How well do first-principles methods describe RbNa7Co2O6 (C2/m)?

Volume. Calculations give 16.26 Å³/atom with PBE+U, 15.49 Å³/atom with r²SCAN, 15.63 Å³/atom with r²SCAN+U and 16.13 Å³/atom with GGA-PBE. Measurements give 15.90 Å³/atom (diffraction).